Ge | optB86b-vdW | Hill-averaged Poisson ratio 0.221 | empirically predicted hardness H_V 6.291 GPa | aggregate compressional wave velocity V_P 4.806 km/s | transverse wave speed c_T in a polycrystalline solid 2.876 km/s | Θ_D (elastic) 328.7 K [expt.: Poisson's ratio = 0.278 (close to -s12/s11, cube-axis value), microindentation hardness = 7.644 GPa, longitudinal speed of sound = 5400 m/s (low frequency), transverse speed of sound = 3.1 km/s (293 K), Debye temperature = 374 K (pure)]
cubic KLaHf2O6 (#225) | LDA+U | Hill-averaged Poisson ratio 0.269 | aggregate compressional wave velocity V_P 6.482 km/s | transverse wave speed c_T in a polycrystalline solid 3.644 km/s | Θ_D (elastic) 508.5 K
CdSc2O4 (Fd-3m) | PBEsol | Hill-averaged Poisson ratio 0.335 | aggregate compressional wave velocity V_P 6.852 km/s | transverse wave speed c_T in a polycrystalline solid 3.417 km/s | Θ_D (elastic) 486.3 K
cubic WO2 (#205), on the lattice of SnO2 | PBEsol | Hill-averaged Poisson ratio 0.382 | aggregate compressional wave velocity V_P 5.073 km/s | transverse wave speed c_T in a polycrystalline solid 2.217 km/s | Θ_D (elastic) 333.5 K
cubic SrZrO3 | PBE | Hill-averaged Poisson ratio 0.255 | aggregate compressional wave velocity V_P 7.263 km/s | transverse wave speed c_T in a polycrystalline solid 4.165 km/s | Θ_D (elastic) 564.2 K [expt.: SrZrO3 (Pnma): Poisson's ratio = 0.25]
fluorite-type SnO2 | LDA | Hill-averaged Poisson ratio 0.358 [expt.: SnO2 (P42/mnm): Poisson's ratio = 0.29 (single crystal, Voigt-Reuss-Hill average of ultrasonic elastic constants)]
cubic TlMnF3 (#221) | PBE (remark: not the ground state) | Hill-averaged Poisson ratio 0.339 | aggregate compressional wave velocity V_P 3.815 km/s | transverse wave speed c_T in a polycrystalline solid 1.883 km/s | Θ_D (elastic) 250.2 K
cubic GaB3P4 (#215) | PBE | Hill-averaged Poisson ratio 0.171 | empirically predicted hardness H_V 16.70 GPa | aggregate compressional wave velocity V_P 9.051 km/s | transverse wave speed c_T in a polycrystalline solid 5.704 km/s | Θ_D (elastic) 779.1 K